Within hybrid DFT (HSE06), KEuHfMoO6 (F-43m) (remark: doubtful) is found to have a highest spin moment of any atom of 6.856 μ_B.

WMo3Te8 (Imm2) (at 1.5 gigapascals) was studied in optB88-vdW, where its hole effective mass m_h* harmonically averaged over directions equals 1.282 m0.

GeSi3 (Pmc2_1) (applied [001]–[100] shear of +6.75%) was studied in PET-MAD-S 1.6 (machine-learned potential), where its lowest ω_opt(Γ) (< 0 if imaginary) equals 84.98 1/cm.

W3MoO12 (Pmm2) (+0.75% biaxial strain in the (001) plane) was studied in HSE06@PBE, where its calculated band-gap energy equals 2.0 eV.

Within PW91, rock-salt LaSe (Fm-3m) is found to have a DOS near E_F (about ±0.2 eV) of 0.646 states/eV per atom and an average band velocity magnitude at E_F of 6.383 10⁵ m/s.

Within DFT-PBEsol, SnGe2SiO8 (C2/m) (uniaxial strain ∥ [001]: +0.5%) is found to have a m_e* of 0.26 m0.

Zn4InScO7 (P6_3/mmc) was studied in DFT (r2SCAN) (remark: doubtful: it includes the strain energy of another functional's geometry), where its formation energy per atom equals -2.0 eV per atom.

Within DFT-PBE, LaNdBi2 (R-3m) (-1.5% (0001) biaxial strain) (remark: doubtful) is found to have a DOS near E_F (about ±0.2 eV) of 0.747 states/eV per atom and an electron spin polarization in an energy window around E_F of 64.29 %.

Within PBE+U, Cs3CoGe2O7 (C2/c) is found to have a unit-cell edge length a of 9.914 Å, a lattice constant b of 17.41 Å, a c-axis lattice parameter of 7.944 Å and a conventional-cell β of 127.3 deg.

Within DFT-PBEsol, GdAgGe (P-62m) (+0.8% (0001) biaxial strain) is found to have an out-of-plane strain ε_⊥ for the (0001) orientation of -0.737 %.

A two-dimensional structure of InI3 was studied in HSE06@PBE, where its calculated band-gap energy equals 2.7 eV.

Within r2SCAN+rVV10, CsCu4Se3 (P4/mmm) (remark: doubtful: it includes the strain energy of another functional's geometry) is found to have a formation energy per atom of -0.5 eV per atom.

Pb3SnSeTe3 (P4/mmm) (uniaxial strain ∥ [110]: -1%) was studied in PET-OMAD-S (machine-learned potential), where its volume equals 31 Å³/atom.

Ba2TiSnO6 (Fm-3m) (-0.8% (001) biaxial strain) was studied in rigid-ion Morse (force field), where its volume equals 13 Å³/atom.

Within DFT (r2SCAN), Cd5ZnS3Se3 (P3m1) (-1% (0001) biaxial strain) is found to have a strain-induced change in total energy of 1.766 meV/atom and a half-trace of the in-plane stress tensor (compression negative) of -0.921 GPa.

TiMoGe2Si2 (F222) was studied in DFT-PBEsol (remark: doubtful: it includes the strain energy of another functional's geometry), where its formation energy per atom equals -0.5 eV per atom.

A two-dimensional structure of Bi3SbTe6 was studied in LAK (remark: doubtful: it includes the strain energy of another functional's geometry), where its formation energy per atom equals -0.1 eV per atom.

Within DFT-PBE, Ga3AlO6 (Cm) (at 4 gigapascals) is found to have a hole effective mass m_h* harmonically averaged over directions of 3.944 m0.

Cu2HOI (Pnma) (at 4 gigapascals) was studied in hybrid DFT (HSE06), where its calculated E_g^dir equals 2.627 eV.

YSc4InN6 (Amm2) was studied in vdW-DF-cx, where its calculated band-gap energy equals 1.0 eV.

TaNb2V2N5 (R3m) was studied in PET-OMAD-S (machine-learned potential), where its C44 equals 158.1 GPa, its Voigt-Reuss-Hill Poisson ratio ν_VRH equals 0.323, its isotropic aggregate V_P equals 7.048 km s⁻¹, its S-wave velocity of the polycrystalline material equals 3.603 km s⁻¹ and its elastic Debye temperature θ_D equals 562.9 K.

Within DFT-PBE, Cu2InGaO4 (P-3m1) is found to have a volume of 13 Å³/atom.

Within rev-vdW-DF2, PbSiC2 (P-3m1) is found to have a formation energy per atom of 1.0 eV per atom.

Within PBE0@PBE, In3GaP4 (P-43m) (uniaxial strain ∥ [111]: -1%) is found to have a calculated band-gap energy of 2.3 eV. Experiment gives In0.75Ga0.25P (P63mc) a band gap of 1.6 eV (nanostructure, 10 K, photoluminescence assigned to band-to-band emission).

Within SevenNet-0 (machine-learned potential), Y2Mn2O7 (Fd-3m) (-1% biaxial strain in the (110) plane) is found to have a volume of 11 Å³/atom. In the lab, unstrained Y2Mn2O7 (Fd-3m) shows a volume of 11.06 Å³/atom (298 K, diffraction).

Zn4SSe3 (P-6m2) was studied in DFT (r2SCAN), where its volume equals 23 Å³/atom.

Hf2NbN3 (I4/mmm) was studied in DFT (LDA) (remark: doubtful), where its DOS near E_F (about ±0.4 eV) equals 0.356 states/eV per atom.

Within revPBE, TlAuO (Cmme) is found to have a volume of 25 Å³/atom.

hübnerite (MnWO4) was studied in PBE+U, where its formation energy per atom equals -2.2 eV per atom. In the lab, MnWO4 (P2/c) shows a formation enthalpy of -1305 kJ/mol (monoclinic, 298 K).

KTaS3 (R3m) (at 2 gigapascals) was studied in MACE-MPA-0 (machine-learned potential), where its volume equals 23 Å³/atom.

TaIrO4 (Pmn2_1) was studied in DFT-PBE (remark: doubtful: it includes the strain energy of another functional's geometry), where its formation energy per atom equals -1.7 eV per atom.

Within GFN1-xTB (tight binding), NbWS3Se (P3m1) (-1.2% (0001) biaxial strain) is found to have a strain-induced change in total energy of 2.673 meV/atom and a half-trace of the in-plane stress tensor (compression negative) of -2.284 GPa.